We ran PBEsol on hexagonal RbMo₃S₃ (space group P6₃/m) and found that its cell volume per atom is 21.9 A^3/atom. When VSCl (space group C2/m) is calculated with r2SCAN+D4, the cell volume per atom is 20.2 A^3/atom. When Tc2Fe7 (space group P-3m1) is calculated with r²SCAN, the cell volume per atom is 12.2 A^3/atom. When monoclinic Ba₃B₆O₁₁F₂ (space group P2₁) is calculated with r2SCAN+rVV10, the cell volume per atom is 11.9 A^3/atom. In experiments on it, the volume is 12.03 Å³/atom (296 K, diffraction). We ran PBEsol on tetragonal La₁₆MnCu₁₅Sb₃₂ (space group I-42m) and found that its cell volume per atom is 24.1 A^3/atom. When SrW4O12 (space group Im-3m) is calculated with PBEsol, the cell volume per atom is 13.3 A^3/atom. When rhombohedral trilithium hexafluorogallate (Li₃GaF₆) (space group R3) is calculated with r²SCAN, the cell volume per atom is 9.6 A^3/atom. When Li3GaF6 (C2/c) is measured, the volume is 10.22 Å³/atom (293 K, diffraction). We ran r²SCAN on CuHgInTe3 (space group C2221) and found that its cell volume per atom is 32.0 A^3/atom.